Simulation summary

santarosaite (CuB2O4) by HSEsol → calculated band gap 3.7 eV [expt.: band gap 4.0 eV (tetragonal, single crystal, optical absorption)]
strontianite (SrCO3) (space group Pnma, #62) by vdW-DF2 → bulk modulus 60 GPa [expt.: bulk modulus 59 GPa (strontianite (aragonite type), single crystal, 298 K, adiabatic, from single-crystal stiffnesses, Brillouin spectroscopy)]
inverse spinel NiFe2O4 (space group Imma, #74) by DFT-r2SCAN → cohesive energy 5.20 eV per atom
monoclinic CuF2 by vdW-DF-cx → spin moment of Cu 0.60 μB [expt.: ordered moment 0.75 μB (for Cu, at 1.9 K, by neutron diffraction, on a powder)]